[r²SCAN+D3(BJ)] rhombohedral TaMo7 (R-3m, #166): density of states within about 0.2 eV of the Fermi level = 0.446 states/eV per atom
[r2SCAN] D019 MoCo3: lattice constant a = 5.048 Å, lattice constant c = 4.113 Å [observed: a = 5.125, c = 4.113 Å (quoted from experiment)]
[HSE06] tetragonal Pt4Cu(110) slab (I4/m, #87), slab thickness = 4.3 Å: density of states within about 0.2 eV of the Fermi level = 0.795 states/eV per atom
[WC] tetragonal FeCoSn2 (P4/mmm, #123): calculated band gap = 0.00 eV
[HSE06] tetragonal ZnGa3Al12 (P4/mmm, #123), In_Al defect (site 3 of 5), 1 out of 24: density of states within about 0.4 eV of the Fermi level = 0.323 states/eV per atom
[r2SCAN] hexagonal ZrNi3Ge2 (P6_3/mmc, #194): density of states within about 0.4 eV of the Fermi level = 0.598 states/eV per atom
[rMS-RPBEl] monoclinic Mg7AuC12 (Cm, #8), widely separated impurity pair: calculated widest gap near the Fermi level = 0.883 eV, calculated gap between filled and empty levels = 0.883 eV
[LDA] hexagonal HfTe2 (hafnium(IV) telluride) (P6_3mc, #186), Hf_i⁰ defect, 24-atom simulation cell: density of states within about 0.4 eV of the Fermi level = 0.439 states/eV per atom
[r2SCAN] tetragonal Co3LiGa2 (P4/mmm, #123) (remark: doubtful): lattice constant a = 2.946 Å, lattice constant c = 7.962 Å, density = 7.767 g/cm³, mean distance to the nearest neighbour = 2.445 Å, mean distance from Li to its 8 nearest neighbours = 2.399 Å
[r²SCAN+SOC] tetragonal MoPt2Ag (P4/mmm, #123): density of states within about 0.2 eV of the Fermi level = 0.536 states/eV per atom, mean Fermi velocity = 5.448 10⁵ m/s
[r²SCAN+D4] trigonal NaSrCuF6 (P312, #149), Na_i⁰ defect, 27-atom supercell, elemental reference states: formation energy = -3.46 eV
[HSE06] tetragonal BaRh2B2 (I4/mmm, #139), V_Rh⁰ defect, 25-atom simulation cell: density of states within about 0.4 eV of the Fermi level = 0.267 states/eV per atom
[EV93] Gd3CoAlS7 (P63): calculated gap between filled and empty levels = 0.000 eV
[HSE06] trigonal K3Ta2BiO9 (P-3m1, #164), W_Ta defect, 1 out of 4: calculated widest gap near the Fermi level = 0.755 eV, calculated gap between filled and empty levels = 0.640 eV, net spin moment of the cell = 1 μB, largest spin moment on one atom = 0.257 μB
[r²SCAN+rVV10] monoclinic Ni7Al3 (C2/m, #12), V_Al⁰ defect (next to 2 Al and 10 Ni), 30-atom simulation cell: density of states within about 0.4 eV of the Fermi level = 0.868 states/eV per atom
[PET-MAD-S 1.6 (machine-learned potential)] trigonal ordered Hf0.5Ti0.5N (P-3m1, #164): bulk modulus = 242 GPa
[HSE06] rhombohedral Mg2Rh3Ge2(10-11) slab (R-3m, #166), slab thickness = 3.6 Å: density of states within about 0.2 eV of the Fermi level = 0.504 states/eV per atom
[PBEsol] rhombohedral Mg2CeNi9 (R-3m, #166), Co_Ni defect (site 1 of 3), 1 out of 36: density of states within about 0.4 eV of the Fermi level = 1.176 states/eV per atom, spin polarisation near the Fermi level = -13.48 %, largest spin moment on one atom = 1.058 μB
[r2SCAN] tetragonal SnGe11 (P-4m2, #115), V_Ge⁰ defect (site 1 of 6), 24-atom simulation cell: mean outward shift of the defect site's first shell of neighbours = -0.109 Å, largest shift of a host atom = 0.124 Å
[HSE06] hexagonal V2AlN(11-20) slab (P6_3/mmc, #194), slab thickness = 4.3 Å: density of states within about 0.2 eV of the Fermi level = 0.143 states/eV per atom
[BEEF-vdW] tetragonal W2RhCo (I4/mmm, #139), Al_Co defect, 1 out of 8: density of states within about 0.4 eV of the Fermi level = 0.665 states/eV per atom
[mBJ] triclinic ordered In0.2Ga0.2Al0.6P (P1, #1), V_Al⁰ defect (site 2 of 3), 40-atom simulation cell: net spin moment of the cell = 3 μB, largest spin moment on one atom = 0.346 μB
[HSE06] cubic Nb7WCo16 (P-43m, #215): calculated band gap = 0.00 eV
[r²SCAN+D3(BJ)] triclinic ordered SrHf0.75Zr0.25O3 (P-1, #2), N_O defect (site 6 of 6), 1 out of 24: net spin moment of the cell = 1 μB, largest spin moment on one atom = 0.696 μB